* PuPt3 intermetallic (Pm-3m, cubic): r²SCAN-L (remark: doubtful: the cell isn't fully relaxed) magnetic moment per atom 1.13 μ_B/atom
* Ge2TeSe (P4/mmm, tetragonal), uniaxial strain ∥ [110]: +1%: SCAN+rVV10 E(ε) − E(0) 1.041 meV atom⁻¹, uniaxial stress σ (positive in tension) 1.741 GPa
* lanthanum manganese oxide La2MnO4 (Fmmm, orthorhombic): HSE06 computed E_gap 0.00 eV
* CaMgHg2Zn3S7 (Cm, monoclinic), 0.5 GPa: HSE06 longest S bond length in the first coordination shell 2.695 Å, volumetric strain -0.816 %
* orthorhombic ZnSiN2 (Pna21), +1.8% shear strain between [100] and [010]: DD-RSH-CAM computed minimum direct band gap 5.858 eV, median optical excitation energy 11.40 eV
* Rb2NaP (P63/mmc): BLYP+D3(BJ) B0 18 GPa
* TaSiC2 (Pmm2, orthorhombic): rev-vdW-DF2 mean density of states in a window of roughly ±0.2 eV centred on EF 0.363 states/eV per atom, average electron speed at the Fermi level 3.773 10⁵ m/s
* tantalum boride Ta3B4 (Immm, orthorhombic), ε_biax = -1.2% in the (001) plane: r2SCAN average volume per atom 10.2 Å³ per atom; vs experiment: unstrained Ta3B4 (Immm): volume = 10.30 Å³/atom (diffraction)
* WPd3Cu2 intermetallic (P4/mmm, tetragonal), biaxially strained by +2% in the (001) plane, cell otherwise fixed: r2SCAN mean density of states in a window of roughly ±0.2 eV centred on EF 0.542 states/eV per atom, mean in-plane stress (negative in compression) 7.744 GPa
* Ti3MoRu3Co intermetallic (P4mm, tetragonal): PBEsol G_VRH 92.10 GPa, Hill-averaged Young's modulus 244.1 GPa, second-order elastic constant C11 367.0 GPa, second-order elastic constant C12 120.9 GPa, second-order elastic constant C13 197.0 GPa, second-order elastic constant C33 332.7 GPa
* Mn2Co3Pt2Ni intermetallic (I-4m2, tetragonal): PET-OMat-S (machine-learned potential) average volume per atom 11.6 Å³ per atom
* cobalt gallium carbide Co3GaC (Pm-3m, cubic): MACE-MPA-0 (machine-learned potential) softest optical mode frequency at q = 0 (negative if unstable) 100.2 1/cm
* CuGaS2 (copper gallium disulfide) (F-43m, cubic): PBEsol mean density of states in a window of roughly ±0.4 eV centred on EF 0.230 states/eV per atom, ΔE vs. P-4m2 order 87.30 meV atom⁻¹
* Ir3CuAl6 intermetallic (P3m1, trigonal), ε_biax = +1% in the (0001) plane: r2SCAN (0001) out-of-plane strain -0.658 %
* CdZn3SSe3 (Cm): PBEsol mh* (harmonic average over directions) 0.240 mₑ
* brownmillerite Sr2Fe2O5 (Pbcm, orthorhombic), +1.6% axial strain along [010] at fixed cross-section: r²SCAN+rVV10 magnetic moment per atom 1.06 μ_B/atom
* beryllium mercury sulfide BeHg3S4 (P-43m, cubic), 0.5 GPa: rMGGAC photon energy at which the absorption coefficient reaches 10 μm⁻¹ 2.917 eV, R(589 nm) 21.75 %, 589 nm refractive index 2.724, absorption index k at 589 nm 0.237, 193 nm refractive index 2.220, absorption index k at 193 nm 1.388
* V2MnS4Se2 (P3m1, trigonal): rMS-RPBEl mean density of states in a window of roughly ±0.2 eV centred on EF 0.376 states/eV per atom, spin polarization near EF -67.81 %, maximum site-projected spin moment 2.483 μB
* MgCuAgZn6 intermetallic (Cm, monoclinic), ε_biax = +1.5% in the (010) plane: r²SCAN+D3(BJ) mean density of states in a window of roughly ±0.2 eV centred on EF 0.256 states/eV per atom
* zinc aluminate spinel, under +1.5% shear between [001] and [110]: GLLB-SC (remark: doubtful) mh* (harmonic average over directions) 1.071 mₑ
* UCdO4 (R-3m), +4.5% biaxial strain in the (0001) plane, other dimensions held: HSE06 computed minimum direct band gap 3.572 eV, mh* (harmonic average over directions) 2.334 mₑ
* Yb2O2S (ytterbium oxysulfide) (P-3m1, trigonal): HSE06 (remark: 4f levels left out) computed minimum direct band gap 4.233 eV, mh* (harmonic average over directions) 0.821 mₑ
* PdSn4 intermetallic (Ccce, orthorhombic), +3% axial strain along [100] at fixed cross-section: AM05 (remark: doubtful) mean density of states in a window of roughly ±0.2 eV centred on EF 0.427 states/eV per atom
* SiGe7 (P-4m2, tetragonal): rSCAN average volume per atom 22.5 Å³ per atom